First-principles data

We ran r2SCAN meta-GGA on a neutral Sr interstitial in Sr4YSe5 (space group I4/m) (30-atom cell) (remark: doubtful: the result may have an error that comes from the set-up or the analysis) and found that its maximum host-atom displacement is 2.515 angstrom. We ran TM on monoclinic ScCr2Te4 (space group C2/m) (remark: doubtful: it includes the strain energy of another functional's geometry) and found that its enthalpy of formation is -0.55 eV per atom. When orthorhombic Sr2SnO4 (space group Pbam) is calculated with HSE06 hybrid DFT, the calculated largest energy gap near the Fermi level is 4.166 eV and the calculated HOMO-LUMO gap is 4.166 eV. In experiments on Sr2SnO4 (Cmce), the optical gap is 4.6 eV (roughly, at an unstated temperature, by optical absorption). We ran HSE03 on monoclinic AgCrP2S6 (space group P2/c) (remark: not the ground state) and found that its calculated band-gap energy is 1.85 eV. In experiments on AgCrP2S6 (P2/c), the optical gap is 1.32 eV (300 K, absorption onset from transmission and reflection).